Calculations on Pb4SnS3Te2 in I4mm (+1.5% biaxial strain parallel to (001)) with SevenNet-l3i5 (machine-learned potential) yield an energy difference ΔE with respect to the unstrained lattice of 4.355 meV/atom and a half-trace of the in-plane stress tensor (compression negative) of 1.501 GPa.
With HSE06@PBE, we obtain for a two-dimensional crystal of GaSe an IP of 6.3 eV.
With PET-MAD-S 1.6 (machine-learned potential), we obtain for TaNbC2 in P-6 a cell volume per atom of 12 Å³/atom.
Calculations on NbF5 in I4/m with PET-OMat-S+D3(BJ) (machine-learned potential) yield a K0 of 22 GPa.
With r2SCAN, we obtain for FeNbO4 in Cmmm (remark: not the ground state) a largest atomic spin magnetic moment of 4.098 μ_B.
Calculations on a two-dimensional crystal of ScInS3 (fixed ScInSe3 cell) with HSE06 (remark: doubtful) yield an IP of 6.1 eV.
With HSE03, we obtain for Hf4AlN3 in P6_3/mmc a calculated energy gap of 0.0 eV.
With PBEsol, we obtain for Mo6CoAg in Pm-3 (-0.8% biaxial strain in the (001) plane) a crystal density of 10.52 g cm⁻³, an average nearest-neighbour interatomic distance of 2.461 Å, a shortest center-to-vertex distance in the Co coordination polyhedron of 2.710 Å, a longest Co bond length in the first coordination shell of 2.736 Å and a lattice strain Δd/d0 of the (001) planes of 0.519 %.
With r2SCAN, we obtain for Na2WO4 in Fd-3m (uniaxially strained by -3% along [111]) a cell volume per atom of 13 Å³/atom. Experiment gives unstrained Na2WO4 (Fd-3m) a volume of 13.59 Å³/atom (298 K, diffraction).
With HSE06@PBE, we obtain for a two-dimensional crystal of PbBr2 a calculated Eg^dir of 4.032 eV.
With PET-OMat-S (machine-learned potential), we obtain for MnFeCo3Pt3 in Pmmm a cell volume per atom of 13 Å³/atom.
With PBEsol, we obtain for SrSnO2 in P21/m (+0.75% shear strain between [001] and [010]) an energy difference ΔE with respect to the unstrained lattice of 0.118 meV/atom, a shear stress τ of 0.230 GPa and a hole conductivity effective mass (directional harmonic mean) of 2.952 m_e.
Calculations on O3-NaScO2 in R-3m with PBE+U yield a cell volume per atom of 12 Å³/atom. In experiments on it, the volume is 11.77 Å³/atom (diffraction).
Calculations on oP10-FeB4 (-2.4% biaxial strain parallel to (100)) with LDA yield a calculated energy gap of 0.0 eV. Experimentally, unstrained FeB4 (Pnnm) has a band gap of 0 eV (a metal, no gap).
Calculations on a two-dimensional crystal of BiSbSe3 with LDA (remark: doubtful) yield an IP of 5.7 eV.
Calculations on Rb4ZrSe4 in P-43m (+1% biaxial strain parallel to (110)) with PBE yield an average electron effective mass of 0.45 m_e.
With PBE, we obtain for InGa2AlO6 in Cm (uniaxially strained by -3% along [100]) a unit cell dimension a of 12.22 Å, a cell parameter along the b axis of 3.154 Å, a unit-cell parameter c of 6.043 Å, a crystal density of 5.529 g cm⁻³, an average nearest-neighbour interatomic distance of 1.895 Å and a shortest center-to-vertex distance in the Al coordination polyhedron of 1.885 Å.
With PBE, we obtain for AgCuF2 in P4/mmm a crystal density of 6.173 g cm⁻³, an average nearest-neighbour interatomic distance of 2.366 Å, a unit cell dimension a of 3.450 Å, a unit-cell parameter c of 4.733 Å and an average nearest-neighbor distance at the 2-coordinate Ag site of 2.366 Å.
Calculations on GeSi2O6 in C222 with PBE yield a longest O bond length in the first coordination shell of 1.744 Å.
With SCAN, we obtain for Hf2ZrCN in R3m (-1.5% biaxial strain in the (0001) plane, other dimensions held) a calculated energy gap of 0.0 eV.
Calculations on BeF2 in Fm-3m with r2SCAN (remark: doubtful: it includes the strain energy of another functional's geometry) yield an E − E(P3121) of 918.6 meV/atom.
Calculations on hexagonal BN with GFN1-xTB (tight binding) yield a softest optical mode frequency at q = 0 (negative if unstable) of 18.32 cm-1.
Calculations on MgZn3O4 in R3m with SevenNet-0 (machine-learned potential) yield a cell volume per atom of 12 Å³/atom.
Calculations on VMo2N3 in P-3m1 with PBEsol yield a density of states within about 0.4 eV of the Fermi energy of 0.465 states/eV per atom and a total-energy difference E − E(ordered P-6m2) of -12.14 meV/atom.